First-principles data

Task: estimate the r2SCAN+rVV10 with HSE06 band edges result for a film of delafossite PtCoO₂(0001) on cubic BaZrO₃(110), fit 2 (remark: this method failed a lab check: a barrier's change between two metals on one substrate).
Answer: Schottky barrier to the conduction band 1.71 eV and Schottky barrier to the valence band 2.97 eV

Task: estimate the r2SCAN+rVV10 result for a film of tetragonal BaTiO₃(110) on cubic SrTiO₃(100), fit 3.
Answer: minimum interfacial distance 1.94 Å

Q: What does r2SCAN+rVV10 give for a film of tetragonal TaMoN(001) on fcc Cu(100), fit 3?
A: The work of separation is 2.21 J m-2, the minimum interfacial distance is 2.19 Å and the contact potential difference Φ(film) − Φ(substrate) is -1.71 eV.

Task: estimate the r2SCAN+rVV10 with HSE06 band edges result for a film of tetragonal ZrS(001) on cubic LiCl(100), fit 2 (remark: this method failed a lab check: a barrier's change between two metals on one substrate).
Answer: Schottky barrier to the conduction band 3.17 eV and Schottky barrier to the valence band 4.73 eV

Q: What does r2SCAN+rVV10 give for a film of face-centered cubic Au(100) on ReO3-type ScF₃(100) (remark: this method failed a lab check: work of separation)?
A: The work of separation is 0.297 J m-2.

Q: What does r2SCAN+rVV10 give for a film of tetragonal AlGaAs₂(100) [zincblende (110)] on tetragonal CdSiAs₂(110)?
A: The work of separation is 1.70 J m-2, the minimum interfacial distance is 2.40 Å and the interfacial dipole is 0.0279 eV.

Q: What does r2SCAN+rVV10 give for a film of cubic Ca(100) on rhombohedral Ba₃Nb₂O₈(01-12), fit 2 (remark: this method failed a lab check: work of separation)?
A: The work of separation is 0.740 J m-2.

Experiment gives LaMnSi2 (Cmcm) a volume of 18.86 Å³/atom (293 K, diffraction).
Q: What does DFT (r2SCAN) give for LaMnSi₂ (Cmcm)?
A: The cell volume per atom is 20 Å³/atom.

Task: estimate the HSE06 + spin-orbit coupling result for the Mg0.3125Zn0.6875S/Zn0.8125Cd0.1875S0.75Se0.25 heterojunction on Mg0.3125Zn0.6875S(001).
Answer: CBO (second layer relative to the first layer) -0.364 eV, VBO (first layer relative to the second layer) -0.583 eV, computed energy gap of the first layer 3.62 eV and computed energy gap of the second layer 2.67 eV

Task: estimate the r2SCAN+rVV10 result for Pnma SrCaGe(001) on P63mc CdSe(10-10).
Answer: work of separation 1.13 J m-2, minimum interfacial distance 2.54 Å and interfacial dipole -1.86 eV

Task: estimate the r2SCAN+rVV10 with HSE06 band edges result for a film of tetragonal NbAs(103) on cubic Mg₂Ge(111) (remark: this method failed a lab check: a barrier's change between two metals on one substrate).
Answer: Schottky barrier to the conduction band 0.297 eV and Schottky barrier to the valence band 0.124 eV

Q: What does HSE06 + spin-orbit coupling give for the In₀.₅₆₂₅Al₀.₄₃₇₅As₀.₇₅Sb₀.₂₅/GaSb₀.₅₆₂₅As₀.₄₃₇₅ heterojunction on InAs(001)?
A: The CBO (second layer relative to the first layer) is -0.0920 eV, the VBO (first layer relative to the second layer) is -0.473 eV, the computed energy gap of the first layer is 0.853 eV and the computed energy gap of the second layer is 0.287 eV.